Simulation summary

evGW0 run on Sc4C3 (I-43d) finished: theoretical bandgap energy = 1.1 eV
r2SCAN run on Mg2CdZn2Te5 (I-4m2) finished: theoretical E_g^dir = 1.88 eV
r²SCAN+rVV10 run on RbLuCdTe3 (Cmcm) finished: bulk modulus K = 23 GPa
r2SCAN run on CoPd2F9 (P321) finished: total magnetic moment per atom = 0.2 μ_B/atom
r2SCAN run on Au2Ga3 (P63/mmc) finished: shear elastic modulus = 26 GPa, E = 71 GPa
r2SCAN run on benitoite-type BaZrSi3O9 finished: formation energy = -3.3 eV/atom
r2SCAN run on La3HgO2 (C2/m) finished: ρ = 6.71 g/cc, E_compound − E_competing phases = 58 meV atom⁻¹, cohesion energy = 5.18 eV/atom, DOS at E_F = 0.49 per eV per atom
PBEsol run on Nb2Co3Ga2 (R3m) finished: ρ = 8.70 g/cc, E_compound − E_competing phases = 9 meV atom⁻¹, DOS at E_F = 0.89 per eV per atom
r2SCAN run on (113)-oriented Ta2Pd surface (Fmmm) finished: electron work function = 4.6 eV
Eliashberg theory (on r²SCAN's linear response, with PBEsol's spin-orbit correction) run on SrAuGa (Imm2) finished: Sommerfeld coefficient γ (r2SCAN, SOC-corrected where applicable) = 5.08 mJ/(mol K²), anisotropic Migdal–Eliashberg critical temperature T_c (r²SCAN, SOC-corrected where applicable) = 0.4 K, λ_ep (r2SCAN, with any SOC correction) = 0.45, T_c from the isotropic Eliashberg equations using r2SCAN with any SOC correction applied = 0.4 K, clean-limit London penetration depth (r2SCAN, with any spin-orbit correction) = 67 nm, intrinsic coherence length ξ_0 (r²SCAN, SOC-corrected where applicable) = 1193 nm
r2SCAN run on WAl (Pm-3m) finished: atomic volume = 15 A^3/atom
HSE06 run on double perovskite Sr2MgWO6 (I4/m) finished: theoretical E_g^dir = 4.50 eV, theoretical band gap with SOC = 4.47 eV [observed: optical gap = 3.6 eV (onset of absorption, approximate), band gap = 3.6 eV (powder, diffuse reflectance)]
r²SCAN+U+rVV10 run on NaMn5Br12 (C2/m) finished: ρ = 4.28 g/cc, E_compound − E_competing phases = 23 meV atom⁻¹
r2SCAN run on (101)-oriented CaAg2Ga surface (Pnma) finished: electron work function = 2.9 eV
r²SCAN, at 300 K with vibrations run on CuAl2-type Fe2B finished: r2SCAN volume at 300 K including vibrational effects = 9.26 A^3/atom [observed: volume = 9.24 Å³/atom (diffraction)]
r2SCAN run on TlCu2O2 (Imma) finished: atomic volume = 15 A^3/atom [observed: volume = 14.99 Å³/atom (diffraction)]